DFT results

crystal, symmetry, method, result, experiment
H4CoO2Cl2, C2/m, PBEsol, "calculated density 2.437 g cm⁻³; mean nearest-neighbor separation 1.348 Å; unit-cell parameter a 8.464 Å; unit-cell edge length b 8.098 Å; unit-cell parameter c 3.525 Å; ∠(a, c) of the conventional cell 110.7 °", "density 2.48 g/cm³, a = 7.28, b = 8.552, c = 3.573 Å (298 K, X-ray powder diffraction, on the paper's own axes)"
gamma-Ge3N4, Fd-3m, PBEsol, calculated density 6.484 g cm⁻³; mean nearest-neighbor separation 1.930 Å; unit-cell parameter a 8.248 Å; smallest separation between any germanium atom and another atom 1.904 Å, "density 6.57 g/cm³ (γ, spinel), a = 8.213 Å (powder, X-ray diffraction)"
CuSn2, Cmmm, PBEsol, calculated density 7.716 g cm⁻³; mean nearest-neighbor separation 2.748 Å; unit-cell parameter a 4.315 Å; unit-cell edge length b 14.60 Å; unit-cell parameter c 4.111 Å; avg. NN distance at the Sn site (12 neighbors) 3.191 Å, -
Sc2ZrHfO7, Cmc21, PBE, calculated density 5.351 g cm⁻³; mean nearest-neighbor separation 2.030 Å; unit-cell parameter a 3.748 Å; unit-cell edge length b 29.32 Å; unit-cell parameter c 5.326 Å; avg. NN distance at the Hf site (5 neighbors) 2.050 Å, -
LaNi2PbSi, I4mm, PBE, calculated density 8.370 g cm⁻³; mean nearest-neighbor separation 2.536 Å; unit-cell parameter a 4.299 Å; unit-cell parameter c 10.55 Å; avg. NN distance at the Pb site (5 neighbors) 2.688 Å, -
antiperovskite Ca3PbO, Pm-3m, PBEsol, calculated density 5.152 g cm⁻³; mean nearest-neighbor separation 2.600 Å; unit-cell parameter a 4.801 Å; avg. NN distance at the Ca site (2 neighbors) 2.401 Å, a = 4.847 Å (diffraction)
EuSnNP, P3m1, PBE, calculated density 5.630 g cm⁻³; mean nearest-neighbor separation 2.396 Å; unit-cell parameter a 3.915 Å; unit-cell parameter c 7.015 Å; average distance from the P site to its first coordination shell 2.486 Å, -
WSn2S2Se4, P3m1, rev-vdW-DF2, calculated density 6.368 g cm⁻³; mean nearest-neighbor separation 2.626 Å; unit-cell parameter a 3.650 Å; unit-cell parameter c 18.11 Å; avg. NN distance at the W site (6 neighbors) 2.603 Å, -
Pt7Au, Fm-3m, PBEsol, calculated density 21.26 g cm⁻³; mean nearest-neighbor separation 2.784 Å; unit-cell parameter a 7.874 Å; avg. NN distance at the Au site (12 neighbors) 2.784 Å, -
Y2Al3N5, R-3m, PBEsol, calculated density 5.112 g cm⁻³; mean nearest-neighbor separation 2.163 Å; unit-cell parameter a 3.127 Å; unit-cell parameter c 37.83 Å; avg. NN distance at the Al site (6 neighbors) 2.128 Å, -
YIn3N4, Cmmm, PBE, calculated density 7.535 g cm⁻³; mean nearest-neighbor separation 2.352 Å; unit-cell parameter a 6.704 Å; unit-cell edge length b 9.463 Å; unit-cell parameter c 3.400 Å; avg. NN distance at the In site (6 neighbors) 2.374 Å, -
Nb6ZnSn, Pm-3, PBE, calculated density 8.494 g cm⁻³; mean nearest-neighbor separation 2.673 Å; unit-cell parameter a 5.253 Å; avg. NN distance at the Zn site (12 neighbors) 2.927 Å, -
Pd3Sn, Pmmn, PBEsol, calculated density 11.60 g cm⁻³; mean nearest-neighbor separation 2.773 Å; unit-cell parameter a 4.590 Å; unit-cell edge length b 5.715 Å; unit-cell parameter c 4.779 Å; avg. NN distance at the Pd site (12 neighbors) 2.812 Å, -
Sr2GaSbO6, P4/mcc, PBEsol, calculated density 6.234 g cm⁻³; mean nearest-neighbor separation 2.099 Å; unit-cell parameter a 5.550 Å; unit-cell parameter c 8.004 Å, "Sr2GaSbO6 (tetragonal, I4/m): density 6.22 g/cm³"
ZrTaC2, Imma, PBEsol, calculated density 10.48 g cm⁻³; mean nearest-neighbor separation 2.251 Å; unit-cell parameter a 6.418 Å; unit-cell edge length b 9.099 Å; unit-cell parameter c 6.428 Å, -
Ba2VTaO6, P4/mmm, PBEsol, calculated density 7.667 g cm⁻³; mean nearest-neighbor separation 2.150 Å; unit-cell parameter a 4.020 Å; unit-cell parameter c 8.076 Å; avg. NN distance at the Ta site (6 neighbors) 2.001 Å, -
VMoP2, P-6m2, PBE, calculated density 6.076 g cm⁻³; mean nearest-neighbor separation 2.426 Å; unit-cell parameter a 3.254 Å; unit-cell parameter c 12.45 Å; avg. NN distance at the P site (6 neighbors) 2.440 Å, -
BaSrPb2O6, Imm2, PBEsol, calculated density 7.996 g cm⁻³; mean nearest-neighbor separation 2.250 Å; unit-cell parameter a 5.984 Å; unit-cell edge length b 8.446 Å; unit-cell parameter c 6.043 Å; avg. NN distance at the Pb site (6 neighbors) 2.178 Å, -
LuNbO4, P2/c, PBE, "calculated density 7.722 g cm⁻³; mean nearest-neighbor separation 1.967 Å; unit-cell parameter a 5.062 Å; unit-cell edge length b 5.391 Å; unit-cell parameter c 5.254 Å; ∠(a, c) of the conventional cell 95.45 °", -
PbSrHf2O6, I-42m, PBE, calculated density 8.792 g cm⁻³; mean nearest-neighbor separation 2.206 Å; unit-cell parameter a 5.809 Å; unit-cell parameter c 8.372 Å; avg. NN distance at the Hf site (6 neighbors) 2.096 Å, -
ScInN2, I41/amd, LDA, calculated density 6.701 g cm⁻³; mean nearest-neighbor separation 2.213 Å; unit-cell parameter a 4.546 Å; unit-cell parameter c 9.008 Å; smallest separation between any indium atom and another atom 2.274 Å, -
Mo2SSe3, P3m1, r2SCAN+D3(BJ), calculated density 6.448 g cm⁻³; mean nearest-neighbor separation 2.485 Å; unit-cell parameter a 3.267 Å; unit-cell parameter c 12.84 Å; avg. NN distance at the Mo site (6 neighbors) 2.494 Å, -
Ga3AlP2Sb2, Fmm2, PBE, calculated density 4.468 g cm⁻³; mean nearest-neighbor separation 2.491 Å; unit-cell parameter a 8.274 Å; unit-cell edge length b 8.276 Å; unit-cell parameter c 23.52 Å, -
TaNb3Sb4, Fdd2, PBE, calculated density 9.161 g cm⁻³; mean nearest-neighbor separation 2.805 Å; unit-cell parameter a 7.441 Å; unit-cell edge length b 7.514 Å; unit-cell parameter c 24.55 Å, -